First-principles data

Compound  Space group  System  Theory  Remark  Calculated band-gap energy [eV]  lab value
Li2NbBiO6  R3  +1.2% equibiaxial strain in (0001)  DFT (PBEsol)  doubtful: the gap is so narrow that the bands may be crossed or inverted  0.12  -
Au4InBi  P-6m2  at a pressure of 8 GPa  rSCAN  -  0.00  -
IrNi5Cu2Al8  Cmmm  -1% equibiaxial strain in (001)  r2SCAN meta-GGA  -  0.00  -
NbW2MoSe8  P-6m2  -  SCAN  -  0.00  -
PbFe2SnO6  R3  -  DFT (PBE)  -  0.45  -
HfNbN2  P3m1  in the TaNbN2 lattice  WC  -  0.00  -
ScGa2AlO6  P4/mmm  at a pressure of 6 GPa  rSCAN  -  0.00  -
WMo2  P-3m1  +1% biaxial strain in the (0001) plane  r2SCAN meta-GGA  -  0.00  -
t-HfO2  -  +1.6% axial strain in the [100] direction  r2SCAN meta-GGA  -  5.20  unstrained HfO2 (monoclinic, P21/c): band gap = 5.7 eV
CdS  Fm-3m  on the lattice of CaS  PBE0  -  1.53  unstrained CdS (P63mc): band gap = 2.58 eV (at 1.3 K)
CdZn4S5  R3m  -  PW91  -  1.62  CdZn4S5 (alloy, F-43m): band gap = 3.25 eV (film, 190 nm, optical absorption)
Ta3Mo2CrN6  C2/m  -0.75% equibiaxial strain in (001)  DFT (PBEsol)  -  0.00  -
Te  C2/m  -  PBE+D3  doubtful: it relaxed to a cell whose proportions differ from the given one's by over 8%  0.00  Te (P3121): band gap = 0.34 eV (crystalline Te)
InGaO3  R-3  -  DFT (PBE)  -  1.48  InGaO3 (β-Ga2O3 type, C2/m): band gap = 3.3 eV (approximate)
PbSi5N8  I-4  -  DFT (PBEsol)  -  2.08  -
cuprite (Cu2O)  -  +3% axial strain in the [111] direction  DFT (PBE)  -  0.39  unstrained Cu2O (Pn-3m): band gap = 2.2 eV (0 K)
La2In  P6_3/mmc  -  DFT (PBE)  -  0.00  -
high quartz (SiO2)  -  -  GW (G₀W₀@PBE)  -  8.65  SiO2 (quartz, P3121): band gap = 9.0 eV (approximate)
Ga2BiAlO6  Cm  -  DFT (PBE)  -  2.14  -
ZrO2  P42/nmc  -  DFT (PBEsol)  -  3.96  band gap = 5.8 eV (tetragonal)
TiSi  Cmmm  -0.8% axial strain in the [001] direction  DFT (PBE)  -  0.00  unstrained TiSi (Pnma): band gap = 0 eV (metallic, no gap)
ordered Ge0.5Si0.5O2  Cmmm  -2% equibiaxial strain in (100)  HSE06@PBE  -  5.64  -
Pb3ZrTi2O9  P4mm  -  LDA+U  -  1.91  -
L12 Pd3Sn  Pm-3m  +0.5% axial strain in the [111] direction  DFT (PBEsol)  -  0.00  -